Calculated properties

Calculations on AcBiFe2O6 (Cm) with DFT (r2SCAN) yield a magnetization M of 0.00 μB/atom. With DFT (r2SCAN), we obtain for Ba2InPuO6 (Fm-3m) a magnetization M of 0.00 μB/atom. Calculations on KFe2O4 (P-1) with r2SCAN+U+rVV10 yield a magnetization M of 0.00 μB/atom. Calculations on Ca2SiS4 (Ama2) with DFT (r2SCAN) yield a magnetization M of 0.00 μB/atom. Calculations on CsTcCl3 (P63/mmc) with r2SCAN+rVV10 yield a magnetization M of 0.04 μB/atom. Calculations on CsK2CrO4 (I-42m) with r2SCAN+U (remark: the magnetic order is undecided) yield a magnetization M of 0.12 μB/atom. With DFT-PBE, we obtain for RbKIBr (R3m) a magnetization M of 0.00 μB/atom. Calculations on BaMg2V2O8 (R-3) with r2SCAN+rVV10 yield a magnetization M of 0.00 μB/atom. With DFT (r2SCAN), we obtain for Li4Pt2AlPb (I-42d) a magnetization M of 0.00 μB/atom. Calculations on (NS2F4)(AsF6) (P21) with DFT (r2SCAN) yield a magnetization M of 0.00 μB/atom. Calculations on MnSO4 (I41/a) with r2SCAN+U yield a magnetization M of 0.00 μB/atom. Calculations on Fe5SiB2 (I4/mcm) with DFT-PBE yield a magnetization M of 1.09 μB/atom. Experimentally, Fe5SiB2 (I4/mcm) has a saturation moment per atom of 1.133 μB (tetragonal Cr5B3 type, ceramic, 5 K, SQUID magnetometry). Calculations on NaMn2F5 (P-1) with DFT (r2SCAN) yield a magnetization M of 0.62 μB/atom. With r2SCAN+rVV10, we obtain for YCuSe2 (P3m1) a magnetization M of 0.00 μB/atom. With DFT (r2SCAN), we obtain for K2MnBH6 (P-3m1) a magnetization M of 0.00 μB/atom. Calculations on Re3Al (Pm-3n) with DFT-PBE yield a magnetization M of 0.00 μB/atom. With DFT (r2SCAN), we obtain for Ca2TiO4 (Fd-3m) a magnetization M of 0.00 μB/atom. Calculations on ReRu4B5 (Amm2) with DFT (r2SCAN) yield a magnetization M of 0.00 μB/atom. With DFT (r2SCAN), we obtain for MgZrIn3 (P4/mmm) a magnetization M of 0.00 μB/atom. Calculations on NaNb(BO3)2 (P-31c) with DFT (r2SCAN) yield a magnetization M of 0.00 μB/atom. Calculations on MnCoAl2 (I4/mmm) with DFT-PBE yield a magnetization M of 0.00 μB/atom. With DFT (r2SCAN), we obtain for Y2In3Pb3 (Pmmm) a magnetization M of 0.00 μB/atom. Calculations on Mn4Pd9O26 (Pnnm) with r2SCAN+U yield a magnetization M of 0.00 μB/atom. Calculations on NaLaZnWO6 (C2/m) with DFT (r2SCAN) yield a magnetization M of 0.00 μB/atom.